Calculated properties

At the DFT-PBE level, Y3Co8Sn4 (P63mc) shows a lattice constant a of 8.909 Å and a lattice constant c of 7.443 Å. According to DFT-PBEsol, ZrNbSi$_{2}$O$_{8}$ (I$\bar{4}$m2) (+3.6% uniaxial strain along [001]) has a lattice constant a of 6.519 Å, a lattice constant c of 6.131 Å, a density of 4.694 g/cm³, a mean distance to the nearest neighbour of 1.719 Å, a shortest distance from Zr to its first shell of neighbours of 2.113 Å and a longest distance from Zr to its first shell of neighbours of 2.297 Å. According to DFT-PBEsol, a free-standing 2D crystal of GaInSSe has a lattice constant a of 3.773 Å, a mean distance to the nearest neighbour of 2.498 Å and a height between the outermost atoms of 5.021 Å. At the DFT-PBE level, InAl$_{2}$Ni (P2/m) (-2.4% biaxial strain in the (001) plane) shows a lattice constant a of 5.163 Å, a lattice constant b of 2.967 Å, a lattice constant c of 8.762 Å, a density of 5.738 g/cm³, a mean distance to the nearest neighbour of 2.635 Å and a shortest distance from In to its first shell of neighbours of 2.609 Å. According to DFT-PBEsol, β-Mg2P2O7 (C2/m) (+0.8% biaxial strain in the (001) plane) has a lattice constant a of 6.499 Å, a lattice constant b of 8.369 Å, a lattice constant c of 4.485 Å, a density of 3.119 g/cm³, a mean distance to the nearest neighbour of 1.631 Å and a shortest distance from P to its first shell of neighbours of 1.531 Å. Measurements on unstrained Mg2P2O7 (monoclinic, P21/c) find a density of 3.06 g/cm³. At the DFT-PBE level, Bi₃CoTb₅ (P6₃/mcm, no. 193) shows a lattice constant a of 9.339 Å and a lattice constant c of 6.501 Å. At the DFT-PBEsol level, GaIn$_{3}$Cu$_{4}$O$_{8}$ (P2/m) shows a lattice constant a of 5.594 Å, a lattice constant b of 3.222 Å, a lattice constant c of 11.52 Å, a density of 6.366 g/cm³, a mean distance to the nearest neighbour of 1.903 Å and a β of the conventional cell of 90.30 °. According to DFT-PBEsol, AlInSb$_{2}$ (Cm) (+1% uniaxial strain along [001]) has a lattice constant a of 16.58 Å, a lattice constant b of 4.463 Å, a lattice constant c of 10.78 Å, a density of 5.009 g/cm³, a mean distance to the nearest neighbour of 2.710 Å and a shortest distance from Sb to its first shell of neighbours of 2.648 Å. At the DFT-PBE level, a free-standing 2D crystal of MoTaS$_{4}$ shows a lattice constant a of 3.276 Å, a lattice constant b of 5.685 Å, a mean distance to the nearest neighbour of 2.437 Å, a height between the outermost atoms of 3.122 Å, a shortest distance from Mo to its first shell of neighbours of 2.433 Å and a longest distance from Mo to its first shell of neighbours of 2.434 Å. At the DFT-PBEsol level, ZnCd$_{5}$O$_{6}$ (P$\bar{3}$m1) (+4.5% biaxial strain in the (0001) plane) shows a lattice constant a of 3.415 Å, a lattice constant c of 15.35 Å, a density of 7.750 g/cm³, a mean distance to the nearest neighbour of 2.339 Å, a shortest distance from Zn to its first shell of neighbours of 2.247 Å and a longest distance from Zn to its first shell of neighbours of 2.247 Å. At the DFT-PBEsol level, AuCoMn$_{2}$ (P4/mmm) (remark: not the ground state) shows a lattice constant a of 2.964 Å, a density of 11.13 g/cm³, a mean distance to the nearest neighbour of 2.557 Å, a shortest distance from Co to its first shell of neighbours of 2.500 Å and a longest distance from Co to its first shell of neighbours of 2.500 Å. According to PBE+D3(BJ), Sb$_{2}$STe$_{2}$ (R3m) (+0.75% biaxial strain in the (0001) plane) has a lattice constant a of 4.176 Å, a lattice constant c of 28.43 Å, a density of 6.158 g/cm³, a mean distance to the nearest neighbour of 2.906 Å, a shortest distance from Sb to its first shell of neighbours of 2.740 Å and a longest distance from Sb to its first shell of neighbours of 3.192 Å. At the DFT-PBEsol level, PbCu$_{2}$O$_{2}$ (C2/c) shows a lattice constant a of 8.047 Å, a lattice constant b of 8.153 Å, a lattice constant c of 5.892 Å, a density of 8.409 g/cm³, a mean distance to the nearest neighbour of 1.928 Å and a β of the conventional cell of 131.5 °. When it is measured, a = 8.223, b = 8.289, c = 6.015 Å (diffraction, on the paper's own axes). According to DFT-PBEsol, CdZnO2 (R3m) has a lattice constant a of 3.354 Å, a lattice constant c of 16.96 Å, a density of 6.322 g/cm³ and a mean distance to the nearest neighbour of 2.013 Å. According to PBE+D3(BJ), H$_{2}$Sb$_{2}$HfO$_{6}$ (P$\bar{3}$m1) has a lattice constant a of 5.986 Å, a lattice constant c of 5.433 Å, a density of 5.121 g/cm³, a mean distance to the nearest neighbour of 1.831 Å, a shortest distance from Hf to its first shell of neighbours of 2.058 Å and a longest distance from Hf to its first shell of neighbours of 2.058 Å. According to DFT-r2SCAN, Cu2Ag3Sn (Amm2) (at 1.5 GPa) has a lattice constant a of 4.549 Å, a lattice constant b of 3.006 Å, a lattice constant c of 14.33 Å, a density of 9.653 g/cm³, a mean distance to the nearest neighbour of 2.656 Å and a mean distance from the Ag site to its first shell of neighbours of 2.867 Å. According to DFT-PBE, Co$_{3}$Rh (P$\bar{6}$m2) has a lattice constant a of 2.591 Å, a lattice constant c of 8.197 Å, a density of 9.743 g/cm³ and a mean distance to the nearest neighbour of 2.498 Å. According to DFT-PBEsol, InGaAlSb3 (P3m1) (+1.2% uniaxial strain along [11-20]) has a lattice constant a of 4.434 Å, a lattice constant c of 10.83 Å, a density of 5.151 g/cm³, a mean distance to the nearest neighbour of 2.684 Å, a shortest distance from Sb to its first shell of neighbours of 2.644 Å and a longest distance from Sb to its first shell of neighbours of 2.819 Å. According to DFT-PBEsol, W$_{3}$NbSi$_{8}$ (Cmmm) (+2% uniaxial strain along [010]) has a lattice constant a of 4.532 Å, a lattice constant b of 8.061 Å, a lattice constant c of 9.053 Å, a density of 8.728 g/cm³, a mean distance to the nearest neighbour of 2.621 Å and a shortest distance from Si to its first shell of neighbours of 2.607 Å. According to DFT-r2SCAN, Sc$_{3}$Si$_{2}$N$_{3}$O$_{4}$ (I$\bar{4}$m2) (at 7.5 GPa) has a lattice constant a of 3.465 Å, a lattice constant c of 18.40 Å, a density of 4.465 g/cm³, a mean distance to the nearest neighbour of 1.898 Å, a shortest distance from Sc to its first shell of neighbours of 2.027 Å and a longest distance from Sc to its first shell of neighbours of 2.673 Å. At the DFT-PBE level, Al$_{2}$GaB$_{2}$N$_{5}$ (R3m) (-2.4% uniaxial strain along [0001]) shows a lattice constant a of 2.953 Å, a lattice constant c of 35.20 Å, a density of 4.035 g/cm³, a mean distance to the nearest neighbour of 1.700 Å, a shortest distance from B to its first shell of neighbours of 1.503 Å and a longest distance from B to its first shell of neighbours of 1.508 Å. At the DFT-r2SCAN level, W$_{2}$Li$_{2}$O$_{7}$ (P$\bar{1}$) (+1% biaxial strain in the (001) plane) shows a lattice constant a of 5.124 Å, a lattice constant b of 7.114 Å, a lattice constant c of 8.289 Å, a density of 5.941 g/cm³, a mean distance to the nearest neighbour of 1.836 Å and a shortest distance from O to its first shell of neighbours of 1.741 Å. Experimentally, W2Li2O7 (P-1) has a = 5.056, b = 7.05, c = 8.29 Å (single crystal, single-crystal X-ray diffraction, on the paper's own axes). At the r²SCAN+D3(BJ) level, Sn$_{5}$MgO$_{6}$ (P4mm) (-0.75% biaxial strain in the (001) plane) shows a lattice constant a of 3.791 Å, a lattice constant c of 14.33 Å, a density of 5.756 g/cm³, a mean distance to the nearest neighbour of 2.146 Å, a shortest distance from Mg to its first shell of neighbours of 1.954 Å and a longest distance from Mg to its first shell of neighbours of 1.954 Å. According to DFT-PBE, Ga3NO3 (R-3m) (+2% uniaxial strain along [11-20]) has a lattice constant a of 5.926 Å, a lattice constant c of 14.72 Å, a density of 5.956 g/cm³, a mean distance to the nearest neighbour of 1.949 Å, a shortest distance from O to its first shell of neighbours of 1.935 Å and a longest distance from O to its first shell of neighbours of 2.125 Å.